{"compound": "Ba2ZrTiO6 (barium zirconium titanium oxide)", "space_group": "Fm-3m, cubic", "system": "P = 5 GPa", "method": "PBE", "theoretical electronic band gap [eV]": 2.41, "measured": "Ba2ZrTiO6 (alloy, Pm-3m) at ambient pressure: band gap 3.3 eV (diffuse reflectance)"}
{"compound": "MgCdSn2O6 (magnesium cadmium tin oxide)", "space_group": "R3, rhombohedral", "method": "HSE06", "theoretical electronic band gap [eV]": 3.22}
{"compound": "cesium bismuthide (Cs3Bi)", "space_group": "Fm-3m, cubic", "system": "P = 2 GPa", "method": "HSE06@PBE", "theoretical electronic band gap [eV]": 1.41, "measured": "Cs3Bi (phase not stated) at ambient pressure: band gap 0.5 eV"}
{"compound": "LaLuY2O6", "space_group": "I-42m", "method": "PBEsol", "theoretical electronic band gap [eV]": 2.83}